First-principles data

ferroselite (iron diselenide) by HSE06 => lattice parameter a 4.754 Å, length of lattice vector b 5.778 Å, c-axis length 3.610 Å [lab value: a = 4.783, b = 5.777, c = 3.579 Å (50 K, diffraction, on the paper's own axes)]